First-principles data

| Formula | Space group | Case | lab value | Method | Remark | Result |
|---|---|---|---|---|---|---|
| monoclinic ZrTeS4 | C2/m, #12 | - | - | LDA | - | effective mass of electrons 0.26 m₀ |
| Y3Fe2Co6Ni | C2/m | neutral Fe vacancy, 36-atom cell | - | r²SCAN | - | mean density of states in a window of roughly ±0.4 eV centred on E_F 0.800 states/eV per atom; spin polarization around the Fermi energy -49.85 %; total spin moment per cell 36.6 Bohr magnetons; maximum site-projected spin moment 2.895 Bohr magnetons |
| tetragonal Al2ScN3 | I-4m2, #119 | tin-on-aluminum substitution, 1 in 10 | - | mBJ | doubtful | total spin moment per cell 0.000 Bohr magnetons; maximum site-projected spin moment 0.000 Bohr magnetons |
| ZrAuGa | Pnma | (010) surface, 8.0 Å film | - | r2SCAN+D3(BJ)-ATM | - | theoretical band gap 0.0 eV |
| (101)-oriented tetragonal silver aluminum diselenide surface | P42/m, #84 | 17.2 Å film | bulk AgAlSe2 (I-42d): band gap 2.7 eV (powder, diffuse reflectance) | LAK | - | theoretical band gap 2.9 eV |
| Pt2PdGe | Fmmm | - | - | HSE | - | mean density of states in a window of roughly ±0.4 eV centred on E_F 0.208 states/eV per atom |
| ZrPtIn | F-43m | (110) surface, 11.2 Å film | - | r²SCAN | - | avg. NN distance r_NN 2.705 Å; slab thickness d between the centres of the outermost atoms 9.250 Å; smallest interatomic separation 2.646 Å |
| (101)-oriented tetragonal InRh2Ta2 surface | I4/mmm, #139 | 9.3 Å film | - | PET-OMat-S (machine-learned potential) | - | surface energy σ 2.1 J/m2 |
| hexagonal Os2U | P63/mmc, #194 | - | - | optPBE-vdW | - | mean density of states in a window of roughly ±0.4 eV centred on E_F 1.817 states/eV per atom |
| monoclinic HfLi2K2Se4 | C2/m, #12 | neutral lithium-site vacancy, 27-atom cell, from the pure elements | - | GGA-PBEsol | - | formation energy E_f 2.8 eV |
| (001)-oriented monoclinic InMoO4 surface | P21/c, #14 | 3.6 Å film | - | GGA-PBEsol | - | ionization potential 4.9 eV |
| tetragonal Ag5Rh4 | I4/mmm, #139 | - | - | r²SCAN | doubtful: two programs disagree under PBEsol | k at 589 nm 4.525; real refractive index (193 nm) 0.870 |
| tetragonal VTa2 | P4/mmm, #123 | - | - | HSE | - | theoretical band gap 0.0 eV |
| tetragonal WTaGe2Si2 | P4/mmm, #123 | - | - | r²SCAN | - | theoretical band gap 0.0 eV |
| Sc2Ti6AsP3 | Amm2 | - | - | PET-OMAD-S (machine-learned potential) | - | heat of formation -1.1 eV per atom |
| (10-10)-oriented trigonal Zr4CN3 surface | P-3m1, #164 | 13.8 Å film | - | r²SCAN | - | work function 3.3 eV |
| (11-20)-oriented trigonal ScY3C2Se2 surface | P3m1, #156 | 3.7 Å film | - | LDA | doubtful: it includes the strain energy of another functional's geometry | surface energy σ 1.2 J/m2 |
| wurtzite MgSe | P63mc | Bi substituting for Mg, 1 in 24 | undoped MgSe (zincblende, F-43m): band gap 4.0 eV | r2SCAN0 | doubtful | theoretical largest E_g near the Fermi energy 2.347 eV |
| MgPb2SnTe4 | P2/m | Al substituting for Pb (site 1 of 2), 1 in 8 | - | r2SCAN+rVV10 | doubtful | total spin moment per cell 0.333 Bohr magnetons; maximum site-projected spin moment 0.090 Bohr magnetons |
| (100)-oriented tetragonal ScYSb surface | P4/nmm, #129 | 4.3 Å film | - | GGA-PBEsol | - | surface energy σ 1.3 J/m2 |
| Y2CoZn | P4/mmm | (110) surface, 7.2 Å film | - | HSE | doubtful | work function 3.4 eV |
| triclinic Ca8Sr3Ba3 | P-1, #2 | neutral barium-site vacancy (next to 2 Ba, 6 Ca and 4 Sr), 28-atom cell, from the pure elements | - | r²SCAN | - | formation energy E_f 1.0 eV |
| (001)-oriented tetragonal InTi8 surface | I4/mmm, #139 | 7.8 Å film | - | GGA-PBEsol | - | mean density of states in a window of roughly ±0.2 eV centred on E_F 1.486 states/eV per atom |
| TaNbGe | Pnma | (001) surface, 8.4 Å film | - | HSE03 | - | work function 4.3 eV |